Simulation summary

Compound  Space group  Case  Method  Remark  Result  experimental value
ordered Hf0.5Zr0.5O2  P-4m2, #115  neutral Zr self-interstitial (Zr(i)), (001)-oriented, in-plane biaxial strain of -0.75%, supercell size 24 atoms  HSE06@PBE  -  calculated largest gap near E_F 2.949 eV; calculated occupied-unoccupied gap 1.800 eV  -
AgSe  -  (110)-oriented film, approximately 10 Å thick, with S on the outermost Se sites  DFT (PBE)  -  mean nearest-neighbour distance 2.455 angstrom; out-of-plane distance between the outermost atoms 8.297 angstrom; distance from a substituted site to the nearest host atom in the film 2.358 angstrom  -
HNa  I4/mmm, #139  +1% biaxial strain in the (001) plane  DFT (PBE)  -  lattice constant a 3.455 angstrom; unit-cell parameter c 4.789 angstrom  -
ordered Al0.75In0.25N  P6_3mc, #186  -  PET-OMat-S (machine-learned potential)  -  cell volume per atom 11.8 Å3/atom  -
yuanjiangite (AuSn)  -  -  DFT (PBE)  -  near-Fermi-level density of states (DOS, window half-width ≈ 0.2 eV) 0.334 states/eV per atom; average v_F 11.29 10⁵ m/s  -
ordered In0.5Ga0.5P0.5Sb0.5  R3m, #160  (11-20) surface plane, 8.4 Å thin film  RPBE  -  ionization energy 4.73 eV  -
Ti3Nb2CN4  Cm  Ta substituting for Nb (next to 2 C and 4 N), 1 in 6  DFT (r2SCAN)  -  near-Fermi-level density of states (DOS, window half-width ≈ 0.4 eV) 0.387 states/eV per atom  -
NaAg2Cu3Cl6  P31m  -  GFN1-xTB (tight binding)  -  K_0 41 GPa  -
InGaZnO4  R3m  Sn substituting for Ga, 1 in 4  PET-OMat-S (machine-learned potential)  -  ΔE_sub 1.74 eV  -
CdCl6PbSn  P312, #149  -  DFT (PBEsol)  -  isotropic aggregate V_S 1.556 km/s; elastic Debye temperature θ_D 172.3 K  -
B6Mg3Ni18Pt2  Cm, #8  dopants on mutually distant sites  PET-OMat-S (machine-learned potential)  -  pair association energy (negative favors association) 0.089 eV  -
ordered Ta0.5Nb0.5Co3  P4/mmm, #123  -  MACE-MPA-0 (machine-learned potential)  -  cell volume per atom 12.2 Å3/atom  -
CuNiZn2  Pmmm, #47  Co on the Cu site (Co(Cu)), doped with 12.5% cobalt and biaxially strained by -2.4% in the (010) plane (tetragonal {001})  WC  doubtful: the average over energy may be far from the value at the Fermi level itself, and can even change the other way  near-Fermi-level density of states (DOS, window half-width ≈ 0.4 eV) 0.417 states/eV per atom  -
PbSiGe2  R3m  Sn substituting for Pb, 1 in 7  SCAN  doubtful: it includes the strain energy of another functional's geometry  ΔE_sub -0.47 eV  -
ordered Mg0.6Zn0.4O  Immm, #71  -  DFT (PBE)  -  lattice constant a 3.036 angstrom; b-axis length 4.281 angstrom; unit-cell parameter c 15.14 angstrom; ρ 4.787 g cm⁻³; mean nearest-neighbour distance 2.126 angstrom; smallest interatomic separation 2.117 angstrom  -
Ge6Si7Sn  Cm, #8  B on the Si site (B(Si)) (site 6 of 7), sublattice concentration 1/21  DFT (PBE)  -  ΔE_sub 0.88 eV  -
CuNa3O2  R-3c, #167  Pt on the Cu site (Pt(Cu)), sublattice concentration 1/4  DFT (PBE)  -  ΔE_sub 0.89 eV  -
CuO2Sn  P4mm, #99  -  PBE+D3(BJ)  doubtful  unit-cell parameter c 4.045 angstrom  -
BBeLiO3  P-1, #2  (010) surface plane, 11.9 Å thin film  HSE06@PBE  -  ionization energy 7.47 eV  -
CMoNNb  P3m1, #156  -  DFT (r2SCAN)  -  lattice constant a 2.955 angstrom; unit-cell parameter c 5.536 angstrom  -
M'-O4TaY  -  -  MACE-MPA-0+D3(BJ) (machine-learned potential)  -  cell volume per atom 12.4 Å3/atom  volume = 12.22 Å³/atom (diffraction)
ordered Si0.5Ge0.5  Pmma, #51  -  rSCAN  -  calculated band gap 0.58 eV  Si0.5Ge0.5 (alloy, amorphous): optical gap = 1.45 eV (film, hydrogenated a-Si,Ge:H, about 50 at.% Ge, glow discharge, Tauc plot)
Al2N7Sc5  C2/m, #12  neutral Sc-site vacancy (V(Sc)) (site 2 of 3), 42-atom supercell, elemental reference states  DFT (PBEsol)  -  defect formation energy 9.12 eV  -
Al3As2Sb  P3m1, #156  (11-20) surface plane, 8.3 Å thin film  DFT (PBE)  -  mean nearest-neighbour distance 2.499 angstrom; geometric slab thickness excluding atomic radii 7.305 angstrom; smallest interatomic separation 2.449 angstrom  -
TiP-type HfAs  P63/mmc  (11-20) surface, 3.8 Å film  DFT (PBEsol)  -  near-Fermi-level density of states (DOS, window half-width ≈ 0.2 eV) 0.526 states/eV per atom  -
Cd3Zn2S5  Cm  -  HSE06@PBE  -  calculated smallest valence-to-conduction band gap at the same k-point 2.397 eV  -
W2SeTe3  C2/m  -  rev-vdW-DF2  -  conduction-band effective mass 0.47 m_e  -
Fe2MnNi7Pt2  Pmm2, #25  -  DFT (PBE)  -  lattice constant a 3.643 angstrom; b-axis length 3.671 angstrom; unit-cell parameter c 10.89 angstrom  -
BaBrSb  Fdd2, #43  (010) surface plane, 10.2 Å thin film  DFT (PBEsol)  -  surface energy σ 0.30 J m-2  -
CLi  Immm, #71  (010) surface plane, 7.2 Å thin film  DFT (r2SCAN)  doubtful: it includes the strain energy of another functional's geometry  surface energy σ 0.96 J m-2  -
CuPt-ordered AlGaAs2  R3m  (11-20) surface, 6.1 Å film  HSE06@PBE  -  ionization energy 5.56 eV  -
α-cristobalite O2Si  P4_12_12, #92  (001) surface plane, 5.2 Å thin film  DFT (PBEsol)  -  calculated band gap 3.30 eV  bulk O2Si (phase not stated): band gap = 9.0 eV (indirect)